Simulation summary

crystal, symmetry, system, functional, mean atomic volume [Å^3/atom], experimental value
spinel GeFe2O4, -, -, GGA-PBE, 10.8, volume 10.63 Å³/atom (diffraction)
Pb2Si3C3Sn2, R3m, -, DFT-LDA, 17.9, -
ordered Hf0.5Zr0.25Ti0.25O2, Pm, -, MACE-MPA-0 (machine-learned potential), 11.6, -
As2AlB3N6, P3m1, external pressure of 6 GPa, GFN1-xTB (tight binding), 9.7, -
Y2O2Te, I4/mmm, -, SevenNet-l3i5 (machine-learned potential), 19.6, -
ordered HgS0.5Se0.5, P-4m2, -, CHGNet 0.3.0 (machine-learned potential), 28.7, -
RuRh, Cmmm, -, PET-OMat-S (machine-learned potential), 14.4, -
ordered Sn0.5Si0.5O2, I-4, "(110) biaxial strain, ε = +0.5%", PBE+D3(BJ), 17.4, -
ordered In0.5Ga0.5N, P-6m2, -, GGA-PBEsol, 13.1, -
BiSbTe2, P3m1, uniaxial strain ε = -1.2% along [1-100], PBE+D3(BJ), 32.8, -
Sc4InN5, C2/m, -, PET-OMat-S+D3(BJ) (machine-learned potential), 11.5, -
ordered Ga0.75Al0.25As0.25Sb0.75, P3m1, -, GGA-PBE, 28.5, -
Ti4In2CO, P-3m1, -, r²SCAN, 14.7, -
β1-NiZn, -, "(001) biaxial strain, ε = +3%", GGA-PBEsol, 11.4, unstrained NiZn (P4/mmm): volume 12.19 Å³/atom (diffraction)
ordered Sr0.5Ca0.5Cd2Bi2, P2/m, -, GGA-PBEsol, 30.7, -
L12 ZrIr3, Pm-3m, +0.5% biaxial strain in the (001) plane, GGA-PBE, 15.8, unstrained ZrIr3 (Pm-3m): volume 15.29 Å³/atom (diffraction)